Simulation summary

Q: What does DFT (r2SCAN) give for the SrLaAlGeO6(110) surface (F-43m, no. 216)?
A: The surface energy σ is 1.58 J/m².

Q: What does DFT (r2SCAN) give for Hf7C5Cl4 (P-3m1, no. 164)?
A: The plasma frequency anisotropy ωp,mid/ωp,max along the principal axes is 1, the solar absorptance of a flat surface is 55 %, the T_vis (daylight, 200 nm thick film) is 0.00 %, the −ε1/ε2 at 555 nm is 0.00, the reflectance R at λ = 555 nm is 26 % and the absolute reflectance anisotropy between polarizations at 555 nm is 25 points.

Q: What does DFT (r2SCAN) give for the (001) surface of Pt2Hf3O10 (C2/m)?
A: The surface energy σ is 1.29 J/m².

Q: What does HISS give for Li2Sc2HfC2O2 (R-3m, no. 166)?
A: The calculated HISS band gap is 0.17 eV and the calculated excess of the smallest direct bandgap over the fundamental bandgap at the HISS level is 0.69 eV.

Task: estimate the Boltzmann equation in r2SCAN+U result for Co4Mn5O10 (Cc, no. 9) (temperature: 300).
Answer: mean phonon Γ/ω at 300 K (r2SCAN+U BTE) 1.95 % and wave-like tunneling fraction of the lattice thermal conductivity at 300 K from the Boltzmann transport equation with r2SCAN+U 12.91 %

Task: estimate the DFT (r2SCAN) result for Na2AgPS4 (I-4, no. 82).
Answer: formation energy from the elements -0.78 eV per atom

Q: What does DFT (r2SCAN) give for the BaMg3Ag2(21-31) surface (P6/mmm, no. 191)?
A: The surface energy σ is 0.70 J/m².

Task: estimate the isotropic Eliashberg theory in r2SCAN result for Zr3CuO (Cmcm).
Answer: Tc from the isotropic Eliashberg equations using r2SCAN with any SOC correction applied 4.4 K

Q: What does r2SCAN+rVV10 give for Y2Be3B6O15 (Cc, no. 9)?
A: The volumetric mass density is 4.06 g/cc, the signed distance to the hull of all other phases (positive above) is 50 meV atom⁻¹ and the energy of cohesion is 6.86 eV per atom.

Q: What does r2SCAN+rVV10 give for In4PH4I5 (P2, no. 3)?
A: The compression modulus is 13 GPa.

Q: What does Boltzmann equation in the hybrid HSE06 give for BeAl10O16 (R3m) (temperature: 300, grain: 20)?
A: The average lattice thermal conductivity at 300 K from the Boltzmann transport equation (HSE06) is 11.93 W/m-K, the lattice thermal conductivity along the least conductive direction at 300 K (BTE, HSE06) is 9.96 W/m-K, the ratio of largest to smallest principal lattice thermal conductivity at 300 K from the phonon Boltzmann equation at the HSE06 level is 1.30, the HSE06-BTE average phonon linewidth normalized by frequency at 300 K is 1.04 %, the HSE06 BTE fraction of phonon thermal conductivity arising from intermode tunneling at 300 K is 8.05 % and the κl,avg (HSE06, T = 300 K, grain size 20 nm) is 5.4 W/m-K.

Task: estimate the DFT (r2SCAN) result for ordered Hf0.25Ti0.75 (P6_3/mmc, no. 194).
Answer: formation energy from the elements 0.03 eV per atom

Task: estimate the r2SCAN+rVV10 result for AgCd2InS4 (Cm, no. 8).
Answer: κL along the highest-κ direction at 300 K (r2SCAN, BTE) 1.56 W/m-K

Q: What does linear response in r2SCAN give for Zr6NbN8 (Fm-3m, no. 225)?
A: The electron-phonon coupling parameter λel-ph is 0.81.

Task: estimate the r2SCAN+rVV10 result for PoO(SeO3) (Pmc2_1, no. 26).
Answer: volumetric mass density 6.91 g/cc, signed distance to the hull of all other phases (positive above) 84 meV atom⁻¹ and energy of cohesion 3.69 eV per atom

Task: estimate the DFT (r2SCAN) result for RuTe2 (P-31m).
Answer: mean atomic volume 23.5 Å³ per atom
Experiment gives RuTe2 (Pnnm) a volume of 22.66 Å³/atom (diffraction).

Task: estimate the DFT (r2SCAN) result for ScW4C5 (P6_3/mmc, no. 194).
Answer: plasma frequency anisotropy ωp,mid/ωp,max along the principal axes 1, solar absorptance of a flat surface 57 %, T_vis (daylight, 10 nm thick film) 35 %, −ε1/ε2 at 633 nm 0.00, reflectance R at λ = 633 nm 37 % and absolute reflectance anisotropy between polarizations at 633 nm 1 points

Task: estimate the r2SCANh result for ZnTa2O6 (R3, no. 146) (remark: without LO-TO splitting).
Answer: highest-frequency Γ mode without LO–TO splitting 952 cm⁻¹

Task: estimate the DD-r2SCANH with spin-orbit coupling result for SrAs2O6 (P-31m, no. 162).
Answer: DD-r2SCANH minimum direct gap minus fundamental gap 0.26 eV

Q: What does r2SCAN+rVV10 give for LiMg4Pd4GeSb3 (Pmm2)?
A: The volumetric mass density is 6.57 g/cc, the energy of cohesion is 3.63 eV per atom and the DOS at EF is 0.30 per eV per atom.

Task: estimate the DFT-PBEsol result for MoTcN (P4/nmm).
Answer: calculated E_gap 0.00 eV

Q: What does DFT (r2SCAN) give for VRuRh3Ir (Amm2, no. 38)?
A: The compression modulus is 297 GPa.

Q: What does DFT (r2SCAN) give for the (01-14) surface of Hf3TaBe4Ge4 (P-3m1)?
A: The work function φ is 4.47 eV.

Task: estimate the DFT (r2SCAN) result for SrPd2Au4 (I4/mmm, no. 139).
Answer: magnetization M 0.00 Bohr magnetons per atom

Q: What does r2SCAN with spin-orbit coupling give for Bi2PTe3IBr2 (Cm, no. 8)?
A: The spin splitting at the bottom of the conduction band with the r2SCAN meta-GGA is 181 meV, the r2SCAN k-linear spin-splitting coefficient at the CBM is 2.49 eV Å, the relative weight of the Rashba component in the r2SCAN conduction-band-edge spin texture is 99 %, the uniaxial spin fraction at the CB edge (r2SCAN) is 61 %, the overall proportion of CBM spin polarization along one axis from r2SCAN is 60 % and the valley splitting at the valence band maximum (r2SCAN) is 0.000 meV.

Q: What does r2SCAN, averaged at 300 K, over all directions give for Sr2MgTeO6 (R-3m, no. 166)?
A: The direction-averaged hole mass is 2.35 m_e.

Task: estimate the DFT (r2SCAN) result for the Cs8Ta6O19(101) surface (I4/m, no. 87).
Answer: surface energy σ 0.26 J/m²

Q: What does r2SCAN+U give for NiAu3O6 (C2/c, no. 15)?
A: The mean atomic volume is 16.7 Å³ per atom.

Q: What does a fit to the RPA's screening (on r2SCAN's bands) give for ZnGaAsS (R3m, no. 160)?
A: The inverse range of the dielectric screening is 1.23 Å⁻¹.

Task: estimate the DFT (r2SCAN) result for Li13I17 (C2, no. 5).
Answer: high-frequency dielectric constant ε∞ 4.27

Q: What does DFT (r2SCAN) give for AlTi4N5 (I4/mmm, no. 139)?
A: The rigidity modulus is 193 GPa and the tensile modulus is 474 GPa.

Q: What does DFT (r2SCAN) give for AlBN2 (I-42d, no. 122) (remark: without LO-TO splitting)?
A: The highest-frequency Γ mode without LO–TO splitting is 896 cm⁻¹.